Na₃Sc₂TiTe₆ in C2/m by r2SCAN+rVV10 => net magnetic moment 0.0 μB per atom
MnIn12 in Im-3 by DFT-r2SCAN => net magnetic moment 0.0 μB per atom
Sc₁₀Ge₃As₃ in P6̄2m by DFT-r2SCAN => net magnetic moment 0.0 μB per atom
B2 TiCo in Pm3̄m by DFT-r2SCAN => net magnetic moment 0.4 μB per atom
Sr₅In₂Ge in I4/mcm by DFT-r2SCAN => net magnetic moment 0.2 μB per atom
Ca₂LaAu in Pnma by DFT-r2SCAN => net magnetic moment 0.0 μB per atom
CoRu₄Ir₄ in I4/mmm by DFT-r2SCAN => net magnetic moment 0.1 μB per atom
La₄NiGa in P2₁/m by DFT-r2SCAN => net magnetic moment 0.0 μB per atom
FeCoRuGe in F4̄3m by DFT-r2SCAN => net magnetic moment 1.2 μB per atom [experimental value: saturation moment per atom = 1.25 μB (5 K, isothermal magnetisation)]
Gd₅Bi₃ in Pnma by r2SCAN+rVV10 => net magnetic moment 0.0 μB per atom
Ag₃AmSe₃ in R3̄ by DFT-r2SCAN => net magnetic moment 0.9 μB per atom
KNaPaTe3 in P21/m by r2SCAN+rVV10 => net magnetic moment 0.0 μB per atom
Li₃CrPu₃S₈ in R3̄m by DFT-r2SCAN => net magnetic moment 0.0 μB per atom
CrTi₂(PO₄)₃ in C2/c by r2SCAN+U => net magnetic moment 0.0 μB per atom
Ba₂Fe₂O₅ in P4/mmm by r2SCAN+U => net magnetic moment 0.0 μB per atom
SrMo(PO₄)₂ in P1̄ by r2SCAN+U => net magnetic moment 0.0 μB per atom